Task: estimate the RPA@PBEsol result for FeCo₅ [No. 189] (remark: doubtful: it includes the strain energy of another functional's geometry).
Answer: formation enthalpy 0.02 eV per atom

Task: estimate the PET-OMat-S (machine-learned potential) result for CsAgAu2Se2 [C2/m].
Answer: formation enthalpy -0.52 eV per atom

Q: What does LDA give for B3As2Sb [P-4m2]?
A: The formation enthalpy is 0.13 eV per atom.

Task: estimate the HSE06 result for ZrTiPt [No. 107] (remark: doubtful: it includes the strain energy of another functional's geometry).
Answer: formation enthalpy -0.76 eV per atom

Q: What does GGA-PBEsol give for PbV₂O₆ [No. 162]?
A: The formation enthalpy is -2.10 eV per atom.
As measured, PbV2O6 (Pnma) has a formation enthalpy of -1842 kJ/mol (room-temperature solution calorimetry).

Q: What does GGA-PBEsol give for ordered InSb₀.₅As₀.₅ [No. 122]?
A: The formation enthalpy is -0.13 eV per atom.

Q: What does optB88-vdW give for BaSrLaTaO₆ [No. 8]?
A: The formation enthalpy is -3.51 eV per atom.

Task: estimate the LDA result for Y₂Zn₂AsSbO₂ [No. 99] (remark: doubtful: it includes the strain energy of another functional's geometry).
Answer: formation enthalpy -1.92 eV per atom

Q: What does SevenNet-l3i5 (machine-learned potential) give for HfAgPtPd [No. 47] (remark: doubtful: it relaxed to a cell whose proportions differ from the given one's by over 8%)?
A: The formation enthalpy is -0.62 eV per atom.

Q: What does r²SCAN give for BaTiNiAs₂ [No. 119]?
A: The formation enthalpy is -1.06 eV per atom.

Task: estimate the r²SCAN result for Sn2GeSi [P-4m2].
Answer: formation enthalpy 0.09 eV per atom

Task: estimate the rSCAN result for TiTaVRh [No. 216] (remark: doubtful: it includes the strain energy of another functional's geometry).
Answer: formation enthalpy -0.34 eV per atom

Q: What does SevenNet-0 (machine-learned potential) give for Cr₂CSn [No. 194]?
A: The formation enthalpy is -0.03 eV per atom.

Task: estimate the LDA result for AgAlSiTeSe₃ [No. 1].
Answer: formation enthalpy -0.42 eV per atom

Task: estimate the HSE06 result for Al₄P₂AsSb [No. 25].
Answer: formation enthalpy -0.55 eV per atom

Q: What does PET-OMAD-S (machine-learned potential) give for NbW₂Mo [No. 216]?
A: The formation enthalpy is -0.07 eV per atom.

Task: estimate the SevenNet-l3i5 (machine-learned potential) result for BaSrCa₂N₈ [No. 3].
Answer: formation enthalpy -0.54 eV per atom

Task: estimate the SevenNet-0 (machine-learned potential) result for Ti₂VAu [No. 123].
Answer: formation enthalpy -0.28 eV per atom

Q: What does r2SCAN+SOC give for RbTlPdF3Br [Pm]?
A: The formation enthalpy is -1.80 eV per atom.

Task: estimate the rev-vdW-DF2 result for MnP [No. 63] (remark: doubtful: it includes the strain energy of another functional's geometry).
Answer: formation enthalpy -0.28 eV per atom
Experimentally, MnP (Pnma) has a formation enthalpy of -27 kcal/mol, or -0.585 eV/atom (298 K).

Task: estimate the r²SCAN result for SnAs₂Se₄ [No. 166] (remark: doubtful: it includes the strain energy of another functional's geometry).
Answer: formation enthalpy -0.15 eV per atom

Q: What does r²SCAN give for AuCuSb [No. 216]?
A: The formation enthalpy is 0.06 eV per atom.

Task: estimate the optB88-vdW result for FeNi3S4 [P-43m].
Answer: formation enthalpy -0.55 eV per atom

Task: estimate the r2SCAN+D3(BJ) result for Ag₄Si [No. 121].
Answer: formation enthalpy 0.11 eV per atom